Computed values

r2SCAN+rVV10 gives Br₄I₂K₂Pd (I4/mmm, tetragonal) a formation energy of -1.01 eV/atom. DFT (r2SCAN) predicts that Li2TiN2 (P42/nmc) has a formation energy of -1.16 eV/atom. DFT (r2SCAN) gives EuSb2TeO8 (C2) an elastic shear modulus of 70 GPa and a modulus of elasticity of 171 GPa. DFT (r2SCAN) gives Ge₃Ni₂Ta₅ (P2₁/m, monoclinic) a formation energy of -0.36 eV/atom. DFT (r2SCAN) gives C₂Na₂ (Pnma, orthorhombic) a calculated E_g^dir of 4.17 eV. DFT (r2SCAN) gives Fe₃HZn (Pm-3m, cubic) a net magnetic moment μ of 1.44 μ_B/atom. r2SCAN+U gives Mn₂O₄Tc (Imm2, orthorhombic) a formation energy of -1.88 eV/atom. r2SCAN+rVV10 predicts that Tl2VBr2Cl4 (Fmmm) has a mean atomic volume of 26.4 Å^3/atom. DFT (PBE) gives ScPtAuIn (F-43m) a formation energy of -0.76 eV/atom. DFT (r2SCAN) predicts that EuIr₄Sc (F-43m, cubic) has a maximum magnetic moment on an individual atom of 6.62 Bohr magnetons, a μ_0M_s of 0.70 T, a magnitude of the spin polarization at the Fermi level of 60 % and a magnetic energy difference ΔE = E_other − E_FM (lowest-energy other order) of 29 meV per magnetic atom. hybrid DFT (HSE06) gives F₃HgK (P4/mmm, tetragonal) a calculated E_g^dir of 5.14 eV. r2SCAN+rVV10 gives Cu₃PTe₄ (I-42m, tetragonal) a net magnetic moment μ of 0.00 μ_B/atom. r2SCAN+rVV10 gives BeF₅Sb (P4/n, tetragonal) a net magnetic moment μ of 0.00 μ_B/atom. DFT (PBE) predicts that BNi₂PTa₂ (P2₁/m, monoclinic) has a formation energy of -0.69 eV/atom. r2SCAN+U predicts that Cs2LiCr3F10 (C2/m) (remark: the magnetic order is undecided) has a maximum magnetic moment on an individual atom of 2.84 Bohr magnetons, a μ_0M_s of 0.14 T and a magnetic energy difference ΔE = E_other − E_FM (lowest-energy other order) of -104 meV per magnetic atom. HSEsol gives Cl₄S₂Te₂Ti₃ (P2/m, monoclinic) a calculated band gap E_g of 0.23 eV. HSE06+D3 gives Bi2ZnTiO6 (Pm) a calculated band gap E_g of 2.64 eV. hybrid DFT (HSE06) gives MgSnN2 (P41212) a calculated band gap E_g of 2.31 eV. Measurements on MgSnN2 (alloy, Fm-3m) find a band gap of 2.3 eV. hybrid DFT (HSE06) gives Br₁₀La₆Ni (P-1, triclinic) a calculated E_g^dir of 0.41 eV. DFT (PBE) gives La₂S₂Se (Pnma, orthorhombic) a theoretical density of 5.34 g/cc, an energy relative to competing phases of -8 meV/atom and an energy of cohesion of 5.60 eV/atom. DFT (r2SCAN) predicts that Al₃Ni₄ (R-3, rhombohedral) has a mean atomic volume of 11.5 Å^3/atom. r2SCAN+rVV10 predicts that CuKS (Pnma, orthorhombic) has a formation energy of -0.82 eV/atom. HSEsol predicts that GaS₂Tl (I-4m2, tetragonal) has a net magnetic moment μ of 0.00 μ_B/atom. DFT (r2SCAN) gives Th2MnSi5 (Amm2) a maximum magnetic moment on an individual atom of 1.38 Bohr magnetons, a μ_0M_s of 0.00 T, a magnitude of the spin polarization at the Fermi level of 0.0 % and a magnetic energy difference ΔE = E_other − E_FM (lowest-energy other order) of -17.6 meV per magnetic atom. DFT (r2SCAN) predicts that GaTe₂Ti₄V (I4/mcm, tetragonal) has a theoretical density of 6.89 g/cc, an energy of cohesion of 4.38 eV/atom and a total DOS at the Fermi energy of 0.892 per eV per atom. r2SCANh gives CuFeO2 (Cc) a maximum magnetic moment on an individual atom of 3.64 Bohr magnetons, a μ_0M_s of 0.00 T and a magnetic energy difference ΔE = E_other − E_FM (lowest-energy other order) of -209 meV per magnetic atom. In experiments on CuFeO2 (delafosite, R-3m), the ordered moment is 4.4 μB (for Fe). In experiments on CuFeO2 (delafossite, rhombohedral, R-3m), the saturation moment per atom is 1.25 μB (powder, in a saturating field, 8 K, pulsed-field magnetization). r2SCAN+U predicts that Li₃Ni₂O₆Sb (C2/m, monoclinic) has a mean atomic volume of 9.4 Å^3/atom. In the lab, Li3Ni2O6Sb (C2/m) shows a volume of 9.40 Å³/atom (298 K, diffraction). DFT (r2SCAN) predicts that Ag₅Cl₉Hg₂ (I4/mmm, tetragonal) has a formation energy of -0.60 eV/atom. DFT (r2SCAN) predicts that Cu₃La₄O₁₂Re (P6₃/mmc, hexagonal) has a theoretical density of 6.19 g/cc, an energy relative to competing phases of 55 meV/atom, an energy of cohesion of 5.92 eV/atom and a total DOS at the Fermi energy of 0.29 per eV per atom. DFT (r2SCAN) gives Ba₃Cd₅Pt (C2, monoclinic) a net magnetic moment μ of 0.00 μ_B/atom. DFT (PBE) gives B₂OTi₂Zr (Cmmm, orthorhombic) a net magnetic moment μ of 0.00 μ_B/atom. r2SCAN+rVV10 predicts that Cl₅Tl₃V (P6₃/mcm, hexagonal) has a mean atomic volume of 25.9 Å^3/atom.